Measurements on HgS4SnTl2 (I-42m) find a density of 6.876 g/cm³ (tetragonal, calculated from X-ray cell). r2SCAN+rVV10 predicts that HgS4SnTl2 (I-42m) has a density of 6.98 g/cm³, an energy above competing phases of 15 meV/atom and a cohesive energy of 3.09 eV/atom.

DFT (r2SCAN) gives KLa2Cu2As3 (R3m) a magnetic moment of 0.00 μB per atom.

DFT (r2SCAN) gives FSeY (I4/mmm) a formation energy of -3.15 eV per atom.

DFT (r2SCAN) gives S6SnSrZr2 (Pmc2_1) a formation energy of -1.68 eV per atom.

DFT (PBE) gives La3Cr4O12 (Pmmm) a largest atomic moment of 1.60 μB, a magnetisation of 0.00 T, a size of the spin polarisation at Fermi level of 0.0 % and a lead of parallel spins over the best other order of -73 meV per magnetic atom.

DFT (r2SCAN) predicts that Hf5Zr4C (R-3m) (no spin) has a density of 10.02 g/cm³, a cohesive energy of 6.38 eV/atom and a states at Fermi level of 1.22 per eV per atom.

r2SCAN+U predicts that Ba4Cr2WMoO12 (R-3m) has a volume of 13.0 Å³ per atom.

the Hubbard-I limit (on PBEsol, with multiplets scaled to measurement) gives Bi2ClEuO4 (P4/mmm) a charge-transfer energy from the filled bands to the 4f shell of 3.3 eV and a valence of the lanthanide in the Hubbard-I limit of 3.

PBEsol+DMFT at 600 K, paramagnetic gives Cl6CsPd2Rb (Fm-3m) (double counting: following, kelvin: 600) a paramagnet's gap by DMFT of 0.0 eV, a mass enhancement by DMFT of 1.3, an electronic heat capacity coefficient γ by DMFT, per formula unit of 6.6 mJ/(mol K²), a paramagnet's largest lasting local moment along one axis by DMFT of 0.2 μB and a largest instantaneous local moment along one axis by DMFT of 1.03 μB.

r2SCAN+rVV10 predicts that Cl6MnNi (R-3) has a largest atomic moment of 2.91 μB, a magnetisation of 0.00 T and a lead of parallel spins over the best other order of -6 meV per magnetic atom.

DFT (r2SCAN) predicts that Mn3SbSn2 (Cmcm) has a largest atomic moment of 3.67 μB, a magnetisation of 0.94 T, a size of the spin polarisation at Fermi level of 18 % and a lead of parallel spins over the best other order of 87.3 meV per magnetic atom.

r2SCAN+rVV10 gives Br6CuHgRb2 (C2/c) a volume of 31.8 Å³ per atom.

PBE0 gives CsCO2F (Cm) a formation energy of -1.91 eV per atom.

r2SCAN+U predicts that Cl2Fe2O3Sr (Immm) has a magnetic moment of 0.00 μB per atom.

r2SCAN+rVV10 gives NbNiSe3 (P2_1/m) a magnetic moment of 0.00 μB per atom.

DFT (PBE) gives Ta6Os3Cu (P4/mmm) a magnetic moment of 0.00 μB per atom.